Calculated properties

* Ti2Pt2SiGe in P-4m2, -1.6% biaxial strain in the (001) plane: optB88-vdW computed E_gap 0.9 eV
* CuAsH4 in Cmmm: MACE-MPA-0 (machine-learned potential) (remark: doubtful: it includes the strain energy of another functional's geometry) E_f 0.4 eV atom⁻¹
* IrAuAg2 in Pmm2: PET-OMat-S (machine-learned potential) Voigt–Reuss–Hill shear modulus 29.06 GPa, E_VRH 81.86 GPa, Poisson's ratio (Hill) 0.409, v_L (polycrystal) 3.545 km s⁻¹, transverse elastic wave velocity in the polycrystal 1.394 km s⁻¹, Debye temperature from elastic wave velocities 183.7 K
* CaMgFeH6 in F-43m: LDA volume 8 Å³/atom
* NiCu in P-6m2: GGA-PBE (remark: doubtful) DOS within ~0.2 eV of E_F 0.865 states/eV per atom, spin polarization ratio near the Fermi energy -25.41 %
* GeTe, sheet: SevenNet-l3i5 (machine-learned potential) (remark: doubtful: it relaxed to a cell whose proportions differ from the given one's by over 8%) E_f 0.0 eV atom⁻¹
* SrPtSb in P-6m2, +1.5% biaxial strain in the (0001) plane: GGA-PBE frequency of the lowest Γ-point optical mode (negative values denote imaginary frequencies) 71.72 1/cm
* In3P2As in I-4m2, +0.8% biaxial strain parallel to (100): GGA-PBEsol strain energy 1.264 meV/atom, average in-plane stress (tensile positive) 0.959 GPa
* Ba2PbSnH8 in P4mm: revPBE (remark: doubtful: the gap is so narrow that the bands may be crossed or inverted) computed E_gap 0.1 eV
* NbTiSiGe in Pmm2: GGA-PBEsol E_f -0.5 eV atom⁻¹
* In2AlN3 in P-3m1, under 2 GPa: revPBE+D3(BJ) volume 11 Å³/atom
* ScYO3 in R32: HSE06 computed smallest direct gap 6.204 eV
* Ag3TaSe2Te2 in Cmm2: PBE+SOC harmonic mean of the directional hole effective masses 0.446 m₀
* RuSi2 in Fm-3m, lattice parameters set to CoSi2 values: optB88-vdW DOS within ~0.2 eV of E_F 0.618 states/eV per atom, average band velocity magnitude at E_F 6.345 10⁵ m/s, elastic modulus C11 299.0 GPa, elastic modulus C12 339.5 GPa, elastic modulus C44 -58.20 GPa
* w-boron nitride in P63mc, uniaxial strain ∥ [1-100]: -1.2%: HSE06@PBE computed smallest direct gap 9.960 eV; vs experiment: BN (hexagonal (h-BN), P63/mmc): smallest direct gap = 6.4 eV (film, 300 K, photocurrent spectroscopy)
* Ge7Sn in R3: SevenNet-l3i5 (machine-learned potential) volume 23 Å³/atom